Simulation summary

LaScIn2O6 [R-3]; DSH; computed minimum direct band gap 5.878 eV
PtAuBi3 [P21/m]; HISS; V/N 25.8 Å³ per atom
B1 HfN, +0.8% uniaxial strain parallel to [111]; r²SCAN; V/N 11.6 Å³ per atom [expt.: unstrained HfN (Fm-3m): volume 11.53 Å³/atom (diffraction)]
CuRu [P4/nmm, no. 129]; PBEsol; phonon resistivity ρph perpendicular to c at T = 300 K 7.910 μΩ·cm; phonon-limited resistivity along the c axis at 300 K 14.86 μΩ·cm; EPC constant λ 0.380; average distance an electron travels between collisions at 300 K 7.565 nm
InAl4P5 [R3m]; LDA; E_f -0.51 eV/atom
Rh5Ag2 [I4/mmm, no. 139]; optB88-vdW; density of states N(E) averaged over approximately EF ± 0.2 eV 1.185 states/eV per atom
Pt3Cs2Te4 [Fmmm, no. 69]; PBEsol; computed minimum direct band gap 1.080 eV
Rb2I2BrCl [Cm, no. 8], (1+1) SL; r2SCAN+D3(BJ) (remark: doubtful: it includes the strain energy of another functional's geometry); E_f -1.59 eV/atom
Ga3AlSbAs3 [Amm2]; HSE06 (remark: doubtful: it includes the strain energy of another functional's geometry); Ga3AlSb4–Ga3AlAs4 mixing energy (Amm2 endmembers as reference) 42.86 meV per atom
AlGa2NP2 [Imm2, no. 44], (001) plane strained biaxially by -3%; SCAN; computed bandgap energy 0.37 eV
MgZn3O4 [P-43m], at 6 GPa; PBEsol (remark: without LO-TO splitting); highest phonon wavenumber at q = 0 (without LO–TO splitting) 564 cm-1
ordered In0.75Ga0.25Sb [I-42m, no. 121]; PET-OMAD-S (machine-learned potential); c44 27.87 GPa; Hill-averaged Poisson ratio 0.290; calculated Vickers hardness (empirical relation) 3.162 GPa; longitudinal sound velocity vl (polycrystalline) 3.531 km s⁻¹; polycrystalline shear wave velocity 1.921 km s⁻¹; Debye temperature from elastic constants 199.0 K
BiGa [Fm-3m, no. 225]; HSE06; computed bandgap energy 0.00 eV
MnLiCsTe2 [I-4m2, no. 119]; r²SCAN (remark: not the ground state); net magnetic moment μ 1.00 μ_B/atom
Al2B4As5P [Cm, no. 8]; PET-OMat-S (machine-learned potential); VRH shear modulus G 65.18 GPa; polycrystalline Young's modulus (Hill) 159.4 GPa; largest normal-mode wavenumber at the simulation cell's Brillouin-zone center 698.7 cm-1; AlB2As3–AlB2P3 mixing energy (P3m1 endmembers as reference) 12.80 meV per atom; Hill-averaged Poisson ratio 0.223; calculated Vickers hardness (empirical relation) 9.842 GPa
Gd2Si2O7 [C2/m], +0.75% biaxial strain in the (100) plane; HSE06; highest spin moment of any atom 6.935 μ_B; strain energy 0.896 meV per atom; mean in-plane stress σ∥ (positive = tensile) 1.425 GPa
Hf2ZrC [C2/m]; LDA; density of states N(E) averaged over approximately EF ± 0.4 eV 0.853 states/eV per atom
CdHgSeTe [I212121, no. 24]; PET-OMAD-S (machine-learned potential); lowest zone-center optical phonon frequency (negative if imaginary) 18.58 cm-1
ScSbCo2O6 [R3, no. 146]; r²SCAN (remark: not the ground state; doubtful); directionally averaged hole effective mass (harmonic mean) 5.650 m_e
Sr2BaO3 [P-3m1, no. 164]; PBEsol; incompressibility 87 GPa
MnV2Ta [Immm, no. 71]; HSE06; incompressibility 230 GPa
Nb3TaP4O4 [Cm, no. 8]; r²SCAN; density of states N(E) averaged over approximately EF ± 0.4 eV 0.254 states/eV per atom
TaGe2 [Fddd]; HSEsol; V/N 15.8 Å³ per atom [expt.: TaGe2 (P6222): volume 15.79 Å³/atom (diffraction)]
Mo4W3Ta [Pmmm, no. 47], (100) plane strained biaxially by +0.75%; AM05; density of states N(E) averaged over approximately EF ± 0.2 eV 0.537 states/eV per atom
AlB4N5 [R3m, no. 160], (0001) plane strained biaxially by -0.5%; r²SCAN; V/N 6.7 Å³ per atom
Rb2VCl3F [Immm], +2.4% uniaxial strain along [001], other dimensions held; r²SCAN (remark: not the ground state; without LO-TO splitting); highest phonon wavenumber at q = 0 (without LO–TO splitting) 358 cm-1
TlInBr2Cl [P1]; r²SCAN; incompressibility 16 GPa
LuCdPO [R-3m], on the lattice of LuZnPO; PBEsol+D3(BJ); computed bandgap energy 0.37 eV
Mo2Si3C5 [R3m], -1.5% uniaxial strain along [0001], other dimensions held; SevenNet-l3i5 (machine-learned potential); strain energy 3.409 meV per atom; uniaxial stress σ (positive in tension) -6.526 GPa
PtRu [P4/mmm, no. 123]; r²SCAN; lowest zone-center optical phonon frequency (negative if imaginary) 157.6 cm-1
Ga2AlP2As [Cm], +1.6% uniaxial strain along [100], other dimensions held; PET-OMAD-S (machine-learned potential); strain energy 2.269 meV per atom; uniaxial stress σ (positive in tension) 2.148 GPa
Ga2Ir2YMg [P-3m1, no. 164], (0001) plane strained biaxially by -1%; r2SCAN+D3(BJ)-ATM+SOC; V/N 17.2 Å³ per atom